First-principles data

With an estimate of Ce³⁺'s light (r2SCAN+U ΔSCF and a learned potential's force constants), we obtain for N1 O3 Rb2 Sr1 Ta1 (Pc, #7) an estimated Stokes shift of Ce³⁺ of 0.29 eV and an estimated width of each of Ce³⁺'s two emission bands at 300 K of 225 meV.
Calculations on La1 Lu1 O3 (R3̄, #148) (site: La1) with an estimate of Ce³⁺'s light (PBEsol ΔSCF and a learned potential's force constants) yield an estimated Stokes shift of Ce³⁺ of 0.48 eV and an estimated width of each of Ce³⁺'s two emission bands at 300 K of 302 meV.
Calculations on Li2 O4 Si1 Sr1 (P3₁21, #152) with an estimate of Ce³⁺'s light (r2SCAN+U ΔSCF and a learned potential's force constants) yield an estimated Stokes shift of Ce³⁺ of 0.25 eV and an estimated width of each of Ce³⁺'s two emission bands at 300 K of 214 meV.
With an estimate of Ce³⁺'s light (r2SCAN+U ΔSCF and a learned potential's force constants), we obtain for Al14 Ca11 O32 (C2, #5) an estimated Stokes shift of Ce³⁺ of 0.88 eV and an estimated width of each of Ce³⁺'s two emission bands at 300 K of 400 meV.
Calculations on barytocalcite BaCa(CO₃)₂ with an estimate of Ce³⁺'s light (r2SCAN+U ΔSCF and a learned potential's force constants) yield an estimated Stokes shift of Ce³⁺ of 0.18 eV and an estimated width of each of Ce³⁺'s two emission bands at 300 K of 175 meV.
With an estimate of Ce³⁺'s light (PBEsol ΔSCF and a learned potential's force constants), we obtain for Ca1 Li4 N6 Si2 Sr2 (Cm, #8) (site: Sr) an estimated Stokes shift of Ce³⁺ of 0.29 eV and an estimated width of each of Ce³⁺'s two emission bands at 300 K of 222 meV.
Calculations on Ca3 Cs4 I10 (I4/mmm, #139) with an estimate of Ce³⁺'s light (r2SCAN+U ΔSCF and a learned potential's force constants) yield an estimated Stokes shift of Ce³⁺ of 0.11 eV and an estimated width of each of Ce³⁺'s two emission bands at 300 K of 128 meV.
With an estimate of Ce³⁺'s light (PBEsol ΔSCF and a learned potential's force constants), we obtain for NaLiCa2Lu2Si2O8F4 (P21) an estimated Stokes shift of Ce³⁺ of 0.26 eV and an estimated width of each of Ce³⁺'s two emission bands at 300 K of 214 meV.